Calculated properties

HSE06 with spin–orbit coupling predicts that hole transport in natisite-type Na₂TiGeO₅ has a Seebeck coefficient at 300 K (doping 1e+18 per cm³) of 678 μV/K, a Seebeck coefficient at 300 K (doping 1e+19 per cm³) of 480 μV/K, a Seebeck coefficient at 300 K (doping 1e+20 per cm³) of 282 μV/K and a Seebeck coefficient at 300 K (doping 1e+21 per cm³) of 93 μV/K.
r²SCAN with spin–orbit coupling gives hole transport in rocksalt holmium monophosphide (remark: The undoped crystal's own electrons and holes change the coefficient by 10 μV/K or more up to 10²⁰ per cm³ at 300 K, up to 10²¹ at 600 K and up to 10²¹ at 900 K, and the second set's often at heavier doping and lower temperature too. Those values, of which some even have their sign reversed, hang on the overlap, and on giving electrons and holes the same relaxation time. r2SCAN can close a real gap. In the DFT code and without spin-orbit coupling, HSE06 gives these bands no gap) a Seebeck coefficient at 300 K (doping 1e+18 per cm³) of -4 μV/K, a Seebeck coefficient at 300 K (doping 1e+19 per cm³) of -4 μV/K, a Seebeck coefficient at 300 K (doping 1e+20 per cm³) of -3 μV/K and a Seebeck coefficient at 300 K (doping 1e+21 per cm³) of 10 μV/K.
r²SCAN with spin–orbit coupling predicts that hole transport in ZnPtTeO₆ (P3̄1c, #163) has a Seebeck coefficient at 300 K (doping 1e+18 per cm³) of 787 μV/K, a Seebeck coefficient at 300 K (doping 1e+19 per cm³) of 589 μV/K, a Seebeck coefficient at 300 K (doping 1e+20 per cm³) of 390 μV/K and a Seebeck coefficient at 300 K (doping 1e+21 per cm³) of 191 μV/K.
r2SCAN gives AgZnPS₄ (Pna2₁, #33) a percent change of axes for 1 percent of volume (a) of 0.39, a percent change of axes for 1 percent of volume (b) of 0.32 and a percent change of axes for 1 percent of volume (c) of 0.30.
r²SCAN+U gives TiTaV₂O₆ (P1, #1) (T = 300 K) a lattice thermal conductivity (a) of 11 W/(m K), a lattice thermal conductivity (b) of 12 W/(m K) and a lattice thermal conductivity (c) of 13 W/(m K).
r²SCAN+U predicts that KZnCrF₆ (P3̄1c, #163) (T = 300 K) has a lattice thermal conductivity within one 100 nm grain (a) of 2.4 W/(m K), a lattice thermal conductivity within one 100 nm grain (b) of 2.4 W/(m K) and a lattice thermal conductivity within one 100 nm grain (c) of 0.84 W/(m K).
HSE06 with spin–orbit coupling predicts that electrons in RhIn3 (P42/mnm) has a highest power factor over relaxation time (300 K) of 0.061 ×10¹⁰ W/(m K² s), a highest power factor over relaxation time (600 K) of 0.30 ×10¹⁰ W/(m K² s) and a highest power factor over relaxation time (900 K) of 2.7 ×10¹⁰ W/(m K² s).
r²SCAN+rVV10 gives thallium gallium ditelluride (TlGaTe₂) (I4/mcm, #140) (T = 300 K) a lattice thermal conductivity within one 100 nm grain (a) of 0.27 W/(m K), a lattice thermal conductivity within one 100 nm grain (b) of 0.27 W/(m K) and a lattice thermal conductivity within one 100 nm grain (c) of 1.2 W/(m K).
r²SCAN+rVV10 and r²SCAN gives defect stannite zinc indium selenide an electron Frohlich coupling of 0.448, an electron polaron binding of 11 meV, an electron polaron mass of 0.15 m_e, a hole Frohlich coupling of 0.912, a hole polaron binding of 22 meV and a hole polaron mass of 0.73 m_e.
r²SCAN+U gives Ba3VO5 (P4/ncc) a nearest neighbours (V–O) of 1.79 Å and a nearest neighbours (Ba–O) of 2.61 Å.
r²SCAN+rVV10 gives Cu₂CdSnTe₄ (I4̄2m, #121) (T = 300 K) a cubic forces at classical thermal displacements percent of harmonic of 22, a four phonon percent of heat carrying phonons scattering of 19 and a tunnelling percent of conductivity of 2.
r2SCAN predicts that barium metatantalate (BaTa₂O₆) (Pbam, #55) (T = 600 K) has a cubic forces at classical thermal displacements percent of harmonic of 20, a four phonon percent of heat carrying phonons scattering of 13 and a tunnelling percent of conductivity of 26.
r2SCAN gives Ru₂Si (Pnma, #62) a percent change of axes for 1 percent of volume (a) of 0.44, a percent change of axes for 1 percent of volume (b) of 0.29 and a percent change of axes for 1 percent of volume (c) of 0.27.
r2SCAN predicts that antifluorite dipotassium hexachloropalladate (remark: has imaginary modes; without LO-TO splitting) has a highest zone-center phonon frequency of 344 cm⁻¹.
r²SCAN with spin–orbit coupling predicts that Sn₂Sb₂Te₅ (P3̄m1, #164) (remark: The undoped crystal's own electrons and holes change the coefficient by 10 μV/K or more up to 10¹⁹ per cm³ at 300 K, up to 10²⁰ at 600 K and up to 10²⁰ at 900 K, and the second set's often at heavier doping and lower temperature too. Those values hang on the overlap, and on giving electrons and holes the same relaxation time. r2SCAN can close a real gap. HSE06 gives these bands no gap) has a undoped Seebeck coefficient (a, 300 K) of 77 μV/K, a undoped Seebeck coefficient (a, 600 K) of 74 μV/K and a undoped Seebeck coefficient (a, 900 K) of 48 μV/K.
r2SCAN gives EuTiO3Cl (C2/m) a mean on site force constant (Eu) of 198 N/m, a mean on site force constant (Ti) of 322 N/m, a mean on site force constant (O) of 197 N/m and a mean on site force constant (Cl) of 60 N/m.
r²SCAN and r²SCAN+rVV10 predicts that CsYbCl₃ (Pm3̄m, #221) has an electronic permittivity of 3.21, an ionic permittivity of 5.96, a refractive index of 1.79, a birefringence of 0.000, a reflectance below the gap of 0.081 and an electronic polarisability of 15.6 Å³ per formula unit.
r2SCAN gives Hf₄CoP (P4/mcc, #124) a percent change of axes for 1 percent of volume (a) of 0.29 and a percent change of axes for 1 percent of volume (c) of 0.41.
As measured, LaAgSb2 (P4/nmm) has a Debye temperature of 260 K (layered tetragonal Sb-square-net structure, single crystal, calorimetric, relaxation calorimetry). r²SCAN+rVV10 gives LaAgSb₂ (P4/nmm, #129) a highest phonon frequency of 159 cm-1, a mean phonon frequency of 102 cm-1, a Debye temperature of the mean phonon frequency of 196 K, a widest phonon gap of 0 cm-1, a zero point energy of 19.0 meV/atom and an isochoric specific heat at 298 K of 0.199 J/(g K).
r2SCAN gives Ba2AlTaO6 (R-3m) (at 300 K) a frequency below which heat is carried (50%) of 58 cm-1 and a frequency below which heat is carried (90%) of 215 cm-1.
r²SCAN and r²SCAN+rVV10 gives Cs2PbCl6 (Fm-3m) an electronic permittivity of 3.16, an ionic permittivity of 2.34, a refractive index of 1.78, a birefringence of 0.000, a reflectance below the gap of 0.079 and an electronic polarisability of 27.8 Å³ per formula unit.
r²SCAN+rVV10 and r²SCAN gives diindium pentatelluride(I) (Cc, #9) a largest shear thickness coupling k2 of 18.2 %, a largest clamped film e31f of 1.32 C/m² and a largest harvesting figure of 5.8 GPa.
HSE06 with spin–orbit coupling gives holes in Ca4Al6O12Te (I-43m) (remark: The holes are so heavy that they may hop rather than move in bands, which the calculation assumes) a Seebeck coefficient at 900 K (doping 1e+18 per cm³) of 792 μV/K, a Seebeck coefficient at 900 K (doping 1e+19 per cm³) of 593 μV/K, a Seebeck coefficient at 900 K (doping 1e+20 per cm³) of 394 μV/K and a Seebeck coefficient at 900 K (doping 1e+21 per cm³) of 188 μV/K.
r²SCAN+U predicts that Cs₄Ni₃F₁₀ (Cmce, #64) has a vibrational free energy (50 K) of 38 meV/atom, a vibrational free energy (100 K) of 34 meV/atom, a vibrational free energy (200 K) of 15 meV/atom, a vibrational free energy (298 K) of -13 meV/atom, a vibrational free energy (600 K) of -142 meV/atom and a vibrational free energy (1000 K) of -371 meV/atom.
HSE06 predicts that Ba(PF₆)F (P1̄, #2) has an electronic permittivity of 2.06, a refractive index of 1.44, a birefringence of 0.034, a reflectance below the gap of 0.032 and an electronic polarisability of 7.55 Å³ per formula unit.
r2SCAN predicts that Rb2BeF4 (Pnma) has a mean phonon frequency (Rb) of 85 cm-1, a mean phonon frequency (Be) of 725 cm-1 and a mean phonon frequency (F) of 266 cm-1.
r2SCAN gives chalcopyrite BeGeN₂ (T = 600 K) a frequency below which heat is carried (50%) of 122 cm-1 and a frequency below which heat is carried (90%) of 269 cm-1.
r²SCAN with spin–orbit coupling gives n-type carriers in Ba(OH)₂·3H₂O (Pnma, #62) a Seebeck coefficient at 600 K (doping 1e+18 per cm³) of -484 μV/K, a Seebeck coefficient at 600 K (doping 1e+19 per cm³) of -289 μV/K and a Seebeck coefficient at 600 K (doping 1e+20 per cm³) of -118 μV/K.
r2SCAN predicts that BeZnGe₂As₄ (I4̄2m, #121) (remark: may be too low, without LO-TO splitting) has a highest phonon frequency of 532 cm-1.
r²SCAN with spin–orbit coupling predicts that n-type carriers in copper thiogallate (CuGaS₂) (Pmn2₁, #31) (remark: The undoped crystal's own electrons and holes change the coefficient by 10 μV/K or more up to 10¹⁸ per cm³ at 300 K, up to 10¹⁹ at 600 K and up to 10¹⁹ at 900 K, and the second set's often at heavier doping and lower temperature too. Those values hang on the gap, and on giving electrons and holes the same relaxation time. r2SCAN can close a real gap. HSE06 gives these bands a gap of 0.73 eV) has a Seebeck coefficient at 600 K (doping 1e+18 per cm³) of -35 μV/K, a Seebeck coefficient at 600 K (doping 1e+19 per cm³) of -69 μV/K and a Seebeck coefficient at 600 K (doping 1e+20 per cm³) of -71 μV/K.
r²SCAN with spin–orbit coupling predicts that Cu₂HgSnTeSe₃ (Cm, #8) (remark: The undoped crystal's own electrons and holes change the coefficient by 10 μV/K or more up to 10²⁰ per cm³ at 300 K, up to 10²⁰ at 600 K and up to 10²⁰ at 900 K, and the second set's often at heavier doping and lower temperature too. Those values, of which some even have their sign reversed, hang on the overlap, and on giving electrons and holes the same relaxation time. r2SCAN can close a real gap) has a undoped conductivity over relaxation time (third, 300 K) of 2.0 ×10¹⁸ per Ω m s, a undoped conductivity over relaxation time (third, 600 K) of 4.0 ×10¹⁸ per Ω m s and a undoped conductivity over relaxation time (third, 900 K) of 6.8 ×10¹⁸ per Ω m s.
r2SCAN predicts that HgCd3Se4 (P-43m) has a band edge's slope at 300 K (valence edge at a fixed lattice) of 0.11 meV/K, a band edge's zero point shift (valence edge at a fixed lattice) of 26 meV and a band edge's shift at 300 K (valence edge at a fixed lattice) of 47 meV.